Simulation summary

With PBE+D3(BJ), we obtain for a neutral Se vacancy in Sb2SeTe2 (R3m) (35-atom cell) a theoretical gap between filled and empty levels of 0.055 eV. Calculations on an alpha-cesium chloride(110) slab (slab thickness = 11.5 Å) with GGA-PBEsol yield a distance between the film's outermost nuclei of 8.525 Å and a shortest distance between two atoms of 3.460 Å. With GGA-PBEsol, we obtain for alpha-PbO2-type stannic oxide (No. 60) (remark: doubtful) a static dielectric constant of 12.9. In the lab, SnO2 (cassiterite, P42/mnm) shows a static permittivity of 14 (natural mineral grains). With LDA, we obtain for orthorhombic WMoO6 (No. 74) a lattice constant a of 7.470 Å, a lattice constant b of 7.471 Å, a lattice constant c of 7.812 Å, a density of 5.725 g/cm³, a mean distance to the nearest neighbour of 1.814 Å and a mean distance from W to its 5 nearest neighbours of 1.863 Å. Calculations on a neutral H interstitial in ε-InSe (P-6m2) (under -2% of biaxial strain in the (0001) plane, 32-atom cell) with PBE+D4 (remark: doubtful: the moment doesn't fit the electron count, so bands are partly filled on this k-mesh) yield a net spin moment of the cell of 0.556 μB and a largest spin moment on one atom of 0.138 μB. Calculations on Co4Pt2Ni (C2/m) with GGA-PBEsol yield a volume of 11.9 Å³ per atom. With r²SCAN, we obtain for a rutile titania(001) slab (slab thickness = 8.8 Å) an ionization potential of 6.60 eV. In the lab, it shows an ionisation energy of 7.36 eV (single crystal, (001) face, photoelectron spectroscopy). With GGA-PBE, we obtain for a trigonal InGaAlAs3(11-20) slab (No. 156) (slab thickness = 4.2 Å) a mean distance to the nearest neighbour of 2.464 Å, a distance between the film's outermost nuclei of 2.891 Å and a shortest distance between two atoms of 2.419 Å. With GGA-PBEsol, we obtain for a monoclinic TiPdSi2(010) slab (No. 11) (slab thickness = 5.3 Å) a density of states within about 0.2 eV of the Fermi level of 0.638 states/eV per atom. With GGA-PBE, we obtain for a substitutional O impurity at the N site (O_N) in trigonal WN (tungsten mononitride) (No. 156) (+1.2% biaxial strain in the (0001) plane, 1/18 doping) a density of states within about 0.4 eV of the Fermi level of 0.468 states/eV per atom. Calculations on monoclinic YSc2AlN4 (No. 10) with r²SCAN yield a lattice constant a of 5.542 Å, a lattice constant b of 3.198 Å and a lattice constant c of 5.574 Å. With LDA, we obtain for a substitutional Fe impurity at the Mo site (Fe_Mo) in molybdenite (molybdenum disulphide) (No. 194) (+1% biaxial strain in the (0001) plane, 1/8 doping) a net spin moment of the cell of 2 μB and a largest spin moment on one atom of 1.656 μB.